Computed values

With PBEsol, we obtain for As2Ga7P5 (R3m) (remark: without LO-TO splitting) a top zone-centre optical mode of 379 cm-1.
With HSE06, we obtain for InO2Ti4Zn (P-6m2) (remark: without LO-TO splitting) a top zone-centre optical mode of 475 cm-1.
With PBEsol, we obtain for AsBaGa (P3m1) (at the lattice parameters of BaGaSb) (remark: without LO-TO splitting) a top zone-centre optical mode of 138 cm-1.
With r²SCAN, we obtain for 2H-CSi (+0.8% isotropic strain within the (11-20) plane) (remark: without LO-TO splitting) a top zone-centre optical mode of 830 cm-1. As measured, unstrained CSi (3-layer polytype, F-43m) has a highest zone-centre phonon of 795 cm⁻¹ (Raman).
Calculations on GaIO6Pb (P312) with MACE-MPA-0 (machine-learned potential) (remark: without LO-TO splitting) yield a top zone-centre optical mode of 646 cm-1.
With PET-OMat-S (machine-learned potential), we obtain for ordered BaPdTe0.75Se0.25 (Imm2) (+2% isotropic strain within the (010) plane) (remark: without LO-TO splitting) a top zone-centre optical mode of 131 cm-1.
Calculations on La6LuO2Sc (Fm-3m) with PBEsol (remark: without LO-TO splitting) yield a top zone-centre optical mode of 338 cm-1.
With PET-MAD-S 1.6 (machine-learned potential), we obtain for O4W2Zn (Fd-3m) (-2.25% biaxial strain in (111), no Poisson relaxation) (remark: without LO-TO splitting) a top zone-centre optical mode of 772 cm-1.
With r²SCAN+D3(BJ), we obtain for ordered PtS0.5Se1.25Te0.25 (P3m1) (remark: without LO-TO splitting) a top zone-centre optical mode of 313 cm-1.
Calculations on Nb2TaW3 (Amm2) with PBEsol (remark: without LO-TO splitting) yield a top zone-centre optical mode of 243 cm-1.
Calculations on B2BrI5 (Pm) (at 8 GPa) with PET-OMat-S+D3(BJ) (machine-learned potential) (remark: without LO-TO splitting) yield a top zone-centre optical mode of 769 cm-1.
Calculations on GeIn2S5Sn (R3m) with r²SCAN+rVV10 (remark: without LO-TO splitting) yield a top zone-centre optical mode of 315 cm-1.
Calculations on Ru5Ta (Cmmm) with r²SCAN (remark: without LO-TO splitting) yield a top zone-centre optical mode of 241 cm-1.
Calculations on AlAsGa6Sb6 (Imm2) with PET-OMAD-S (machine-learned potential) (remark: without LO-TO splitting) yield a top zone-centre optical mode of 319 cm-1.
Calculations on Hf4Pd (I4/mmm) with PET-MAD-S 1.6 (machine-learned potential) (remark: without LO-TO splitting) yield a top zone-centre optical mode of 144 cm-1.
Calculations on ordered Sc0.5Al0.5N (R-3m) (5 GPa) with GAM (remark: without LO-TO splitting) yield a top zone-centre optical mode of 665 cm-1.
With r²SCAN, we obtain for HgIn4Sb4S (R3m) (remark: without LO-TO splitting) a top zone-centre optical mode of 299 cm-1.
With r²SCAN, we obtain for ordered Sn0.1Ge0.9 (Cm) (remark: without LO-TO splitting) a top zone-centre optical mode of 288 cm-1.
With HSE06, we obtain for AlN5Sc2Y2 (R3m) (-2% [1-100] uniaxial strain) (remark: without LO-TO splitting) a top zone-centre optical mode of 697 cm-1.
Calculations on AsBaHHg (P4/nmm) (-1.5% biaxial strain in (001), no Poisson relaxation) with HSE06 (remark: doubtful: it relaxed to a cell whose proportions differ from the given one's by over 8%; without LO-TO splitting) yield a top zone-centre optical mode of 791 cm-1.
Calculations on ordered InP0.6As0.4 (Imm2) with PBEsol (remark: without LO-TO splitting) yield a top zone-centre optical mode of 327 cm-1.
With r²SCAN, we obtain for Hg3SSe2 (P3m1) (remark: without LO-TO splitting) a top zone-centre optical mode of 264 cm-1.
With PBEsol, we obtain for P3Rh4Y (P4/mmm) (remark: without LO-TO splitting) a top zone-centre optical mode of 440 cm-1.
With SevenNet-0 (machine-learned potential), we obtain for CaIr2Al3 (P4/mmm) (remark: doubtful: it relaxed to a cell whose proportions differ from the given one's by over 8%; without LO-TO splitting) a top zone-centre optical mode of 348 cm-1.
With PET-MAD-S 1.6+D3(BJ) (machine-learned potential), we obtain for YZnPO (R-3m) (+4.5% shear strain between [1-100] and [11-20]) (remark: without LO-TO splitting) a top zone-centre optical mode of 465 cm-1.
With r²SCAN, we obtain for Mg2Pd3Sb (P-3m1) (+2.4% biaxial strain in the (0001) plane, other dimensions held) (remark: without LO-TO splitting) a top zone-centre optical mode of 245 cm-1.
Calculations on Hf2S10Sn3 (P-3m1) with HSE06+D3(BJ) (remark: without LO-TO splitting) yield a top zone-centre optical mode of 380 cm-1.
Calculations on ordered AgAlSe1.5Te0.5 (C2) (-2% isotropic strain within the (001) plane) with r²SCAN (remark: without LO-TO splitting) yield a top zone-centre optical mode of 363 cm-1.
Calculations on C2Cl4S2 (P21/c) with LDA (remark: without LO-TO splitting) yield a top zone-centre optical mode of 843 cm-1.
With PBEsol, we obtain for In2N7Sc2Y3 (R-3m) (remark: without LO-TO splitting) a top zone-centre optical mode of 592 cm-1.
Calculations on BeCdTe3Zn (Cc) with SevenNet-l3i5 (machine-learned potential) (remark: without LO-TO splitting) yield a top zone-centre optical mode of 379 cm-1.
Calculations on BeS2Zn (P-4m2) (-1.5% [001] uniaxial strain) with PBEsol (remark: without LO-TO splitting) yield a top zone-centre optical mode of 567 cm-1.